TbN (Fm-3m): calculated and measured properties

Formation energy
- calculated, PBE: -1.63 eV/atom
- calculated, LDA: -1.982 eV/atom
- calculated, vdW-DF2: -1.754 eV/atom
- calculated, HSE06: -1.748 eV/atom
- calculated, revPBE: -1.489 eV/atom
- calculated, LAK: -1.783 eV/atom
- calculated, r²SCAN: -1.942 eV/atom
- calculated, HSEsol: -1.878 eV/atom
- calculated, optB86b-vdW: -1.878 eV/atom
- calculated, revPBE+D3: -1.762 eV/atom
- calculated, HSE06+D3: -1.938 eV/atom
- calculated, PBEsol: -1.785 eV/atom
- calculated, RPBE: -1.466 eV/atom
- calculated, r2SCAN0: -1.947 eV/atom
- expt.: -332 kJ/mol, or -1.72 eV/atom (formation enthalpy, rock salt)

Volume
- calculated, PBE: 14.78 Å³/atom
- calculated, rev-vdW-DF2: 14.86 Å³/atom
- calculated, r2SCANh: 14.9 Å³/atom
- calculated, PBE0: 14.91 Å³/atom
- calculated, BLYP: 15.65 Å³/atom
- calculated, vdW-DF-cx: 14.7 Å³/atom
- calculated, LDA: 14.26 Å³/atom
- calculated, SCAN: 14.76 Å³/atom
- calculated, r2SCAN0: 14.84 Å³/atom
- calculated, PBEsol, at 300 K with vibrations, on the crystal relaxed again in that: 14.77 Å³/atom
- calculated, revPBE: 15.37 Å³/atom
- calculated, PBEsol: 14.62 Å³/atom
- calculated, r²SCAN: 14.94 Å³/atom
- calculated, HSE06: 14.9 Å³/atom
- expt.: 15.01 Å³/atom (diffraction)

Bulk modulus
- calculated, RPBE: 148 GPa
- calculated, HSEsol: 181 GPa
- calculated, revPBE: 152 GPa
- calculated, PBE+D3: 167 GPa
- calculated, PET-OMat-S (machine-learned potential): 159.1 GPa
- calculated, PBE0: 171 GPa
- calculated, LAK: 164 GPa
- calculated, revPBE+D3: 166 GPa
- calculated, LDA: 185 GPa
- calculated, HSE06+D3: 185 GPa
- calculated, HSE06: 171 GPa
- calculated, r²SCAN: 171 GPa
- calculated, optB88-vdW: 167 GPa
- calculated, PBE: 143.3 GPa
- expt.: 176 GPa (high-pressure X-ray powder diffraction to 43 GPa)